Calculations on tetragonal Mg$_6$N$_2$PSb (P4/mmm) (uniaxial [110] strain of -1.2%) with WC yield a calculated band gap E$_g$ of 1.18 eV.

Calculations on tetradymite-type Bi$_2$Se$_2$Te with HSE03 yield a calculated band gap E$_g$ of 0.87 eV. Measurements on Bi2Se2Te (alloy, R-3m) find a band gap of 0.25 eV (ARPES at 10-80 K).

With HSE06@PBE, we obtain for GeSi15 (P3m1) a calculated band gap E$_g$ of 0.91 eV.

With revTPSS, we obtain for trigonal Hf$_4$Mo$_2$BN (P$\bar{3}$m1) a calculated band gap E$_g$ of 0.00 eV.

With PBEsol, we obtain for zinc-blende cadmium sulphide (uniaxial [001] strain of -1.5%) a calculated band gap E$_g$ of 0.97 eV. Experimentally, unstrained CdS (sphalerite, F-43m) has a band gap of 2.42 eV (298 K).

Calculations on orthorhombic LaSc$_2$AlO$_6$ (Pmn2$_1$) with HSE06 yield a calculated band gap E$_g$ of 5.36 eV.

Calculations on orthorhombic Ba$_3$HfTi$_2$O$_9$ (Pmm2) (-0.8% (001) biaxial strain) with r²SCAN yield a calculated band gap E$_g$ of 2.62 eV.

With HSE06, we obtain for Ba2TiSnO6 (Fm-3m) (on the lattice of Ba2ZrSnO6) a calculated band gap E$_g$ of 3.75 eV.

With r²SCAN, we obtain for hexagonal chromium monotelluride (+1% (0001) biaxial strain) (remark: not the ground state) a calculated band gap E$_g$ of 0.00 eV. In the lab, unstrained CrTe (B8_1 (NiAs type), P63/mmc) shows a band gap of 0 eV (metallic, no gap).

With PBE, we obtain for ilmenite-type LN a calculated band gap E$_g$ of 3.98 eV. Experimentally, LiNbO3 (R3c) has an optical gap of 3.72 eV (single crystal, undoped).

Calculations on CdZn5O6 (P3m1) with HSE06@PBE yield a calculated band gap E$_g$ of 1.72 eV.

Calculations on monoclinic Sr$_2$HfZrN$_4$ (C2/m) (uniaxial [100] strain of +4.5%) with HSE06@PBE yield a calculated band gap E$_g$ of 1.15 eV.

Calculations on TiSiC2 (P63mc) (P3m1 order with 50% unlike pairs) with HSE06 yield a calculated band gap E$_g$ of 2.00 eV.

Calculations on tetragonal Nb$_5$Ge$_3$ (I4/mcm) (+2% (001) biaxial strain) with r²SCAN yield a calculated band gap E$_g$ of 0.00 eV. When unstrained Nb5Ge3 (I4/mcm) is measured, the band gap is 0 eV (a metal, no gap).

With HSE06@PBE, we obtain for trigonal Cs$_4$BiTaF$_{12}$ (P$\bar{3}$m1) a calculated band gap E$_g$ of 4.64 eV.

With PBE, we obtain for monoclinic Y$_2$Al$_2$GeSi (C2/m) (+3% (100) biaxial strain) a calculated band gap E$_g$ of 0.00 eV.

Calculations on CaCN2 (R-3m) with PBEsol yield a calculated band gap E$_g$ of 3.44 eV.

With LDA, we obtain for phenacite-type germanium(IV) nitride (-2.25% axial strain along [1$\bar{1}$00] at fixed cross-section) a calculated band gap E$_g$ of 2.51 eV.

With PBEsol, we obtain for rhombohedral In$_5$PSb$_4$ (R3m) (uniaxial [0001] strain of -2.25%) a calculated band gap E$_g$ of 0.00 eV.

Calculations on orthorhombic InAl$_2$N$_3$ (Immm) with HSE06@PBE yield a calculated band gap E$_g$ of 3.57 eV.

With PBEsol, we obtain for rutile (titania) (-1.2% (100) biaxial strain) a calculated band gap E$_g$ of 1.90 eV. Experimentally, unstrained TiO2 (rutile, P42/mnm) has a band gap of 3.0 eV (bulk).

With r2SCAN+rVV10, we obtain for hexagonal MoReS$_4$ (P$\bar{6}$m2) (under 6 GPa) a calculated band gap E$_g$ of 0.00 eV.

Calculations on rhombohedral NaLiTa$_2$Se$_6$ (R3) with HSE06@PBE yield a calculated band gap E$_g$ of 1.40 eV.

Calculations on monoclinic TaMoN$_2$ (C2/m) (uniaxial [010] strain of -2.4%) with PBEsol yield a calculated band gap E$_g$ of 0.00 eV.

With PBEsol, we obtain for NiZnInBi (P3m1) (+1.5% biaxial strain in the (0001) plane, other dimensions held) a calculated band gap E$_g$ of 0.00 eV.

Calculations on orthorhombic HfZr$_2$SiO$_8$ (Amm2) (fixed HfZr$_2$GeO$_8$ cell) with HSE06 yield a calculated band gap E$_g$ of 4.96 eV.

Calculations on WMoGeSi3 (P4mm) (+1% biaxial strain in the (001) plane) with r²SCAN yield a calculated band gap E$_g$ of 0.00 eV.

With HSE06, we obtain for tetragonal HfW$_2$VO$_8$ (P$\bar{4}$m2) a calculated band gap E$_g$ of 0.00 eV.

Calculations on In4Te2SeS (P3m1) with PBE+D3(BJ) yield a calculated band gap E$_g$ of 0.25 eV.

With RPBE, we obtain for RuB2-type osmium diboride a calculated band gap E$_g$ of 0.00 eV. Experiment gives OsB2 (Pmmn) a band gap of 0 eV (orthorhombic, metallic, no gap).

With r²SCAN, we obtain for monoclinic Ti$_6$TaVC$_4$ (Cm) (under 9 GPa) a calculated band gap E$_g$ of 0.00 eV.

With PBE, we obtain for monoclinic YIn$_5$N$_6$ (C2/m) (remark: doubtful: the gap is so narrow that the bands may be crossed or inverted) a calculated band gap E$_g$ of 0.04 eV.